First-principles data

## C₁₆Cl₈N₂ (P1̄, triclinic)
rVV10 results
average volume per atom: 15.6 Å³ per atom

## Lu4SbSe3 (I4/mmm)
MACE-MPA-0 (machine-learned potential) results
average volume per atom: 23.9 Å³ per atom

## Ga2O3 (Pbca)
r2SCAN meta-GGA results
average volume per atom: 9.5 Å³ per atom
measured: Ga2O3 (C2/m): volume 10.44 Å³/atom (273 K, diffraction)

## Sn₇Si₂C₃ (P3m1, trigonal)
MACE-MPA-0 (machine-learned potential) results
average volume per atom: 21.8 Å³ per atom

## Mo-Ru-Co compound MoRu₆Co (Cmm2, orthorhombic), -1.6% uniaxial strain along [010]
r2SCAN meta-GGA results
average volume per atom: 13.3 Å³ per atom

## rutile TiO₂
WC results
average volume per atom: 10.4 Å³ per atom
measured: volume 10.40 Å³/atom (diffraction)

## TiVPtS₆ (titanium vanadium platinum sulfide) (Cm, monoclinic), -1% biaxial strain in the (010) plane
DFT-LDA results
average volume per atom: 16.8 Å³ per atom

## GeSe (P6₃/mmc, hexagonal), at 2 GPa
DFT-LDA results
average volume per atom: 20.7 Å³ per atom
measured: GeSe (Pnma) at ambient pressure: volume 22.57 Å³/atom (diffraction)